First-principles data

zinc-blende BeS in F-43m, +1% [110] uniaxial strain by rSCAN → strain energy per atom 0.716 meV/atom, uniaxial stress (+ tensile, − compressive) 1.716 GPa
NbV in Pm-3m by AM05 (remark: doubtful: it includes the strain energy of another functional's geometry) → mixing enthalpy (reference states: V and Nb, both in space group Im-3m) 59.54 meV/atom
rock-salt ZrC in Fm-3m, +3% [110] uniaxial strain by MACE-MPA-0 (machine-learned potential) → strain energy per atom 15.38 meV/atom, uniaxial stress (+ tensile, − compressive) 11.86 GPa
VWCS in R3m by RPBE → theoretical bandgap energy 0.0 eV
Pt2Ga3 in P-3m1 by DFT (PBEsol) → (ρλ)_c 24.70 10⁻¹⁶ Ω m²
RuNiGe2 in P4/mmm by PET-OMat-S (machine-learned potential) → elastic stiffness coefficient c44 25.78 GPa, ν_VRH 0.406, polycrystalline longitudinal elastic wave velocity vl 4.710 km s⁻¹, transverse wave speed cT in a polycrystalline solid 1.875 km s⁻¹, elastic Debye temperature θD 265.3 K
MgCNi3 in Pm-3m, at 12 GPa by PET-OMAD-S (machine-learned potential) → mean atomic volume 10 A^3/atom
TiSiC2 in P-4m2, (110) biaxial strain, ε = +1% by DFT (PBEsol) → mean atomic volume 12 A^3/atom
alpha-GaN, (0001) biaxial strain, ε = -1.5% by Tersoff (force field) → mean atomic volume 11 A^3/atom; vs observed: unstrained GaN (P63mc): volume 11.52 Å³/atom (diffraction)
defect chalcopyrite HgIn2Te4 in I-4 by DFT (PBEsol) → lattice parameter a 6.236 Å, unit cell dimension c 12.40 Å, mass density 6.476 g/cc, ⟨dNN⟩ 2.812 Å; vs observed: a = 6.186, c = 12.37 Å (defect chalcopyrite, 298 K, structure assignment marked uncertain), density 6.3 g/cm³ (defect chalcopyrite, structure assignment marked uncertain)
Nb2WCN2 in P3m1 by PET-MAD-S 1.6 (machine-learned potential) → mean atomic volume 11 A^3/atom
BN in F-43m, (110) biaxial strain, ε = -3% by GLLB-SC → harmonic average of the effective mass of holes over crystal directions 0.592 m0
cubic CdTe by PBEsol+D3(BJ) → mean atomic volume 33 A^3/atom; vs observed: volume 34.01 Å³/atom (diffraction)
AlB3N4 in P-43m, +2.25% [110]/[001] shear strain by DFT (PBEsol) → theoretical bandgap energy 3.3 eV
Zr2Mo2CN in I-4m2 by MACE-MPA-0 (machine-learned potential) → mean atomic volume 14 A^3/atom
InAlPAs in P3m1, -1.2% biaxial strain in the (0001) plane by PET-MAD-S 1.6 (machine-learned potential) → directionally averaged lattice thermal conductivity κL at 300 K 35.31 W/mK, in-plane (⊥ c) lattice thermal conductivity at 300 K 37.90 W/mK, lattice thermal conductivity κL along c at 300 K 30.15 W/mK, average κL at 300 K (isotopically pure) 35.40 W/mK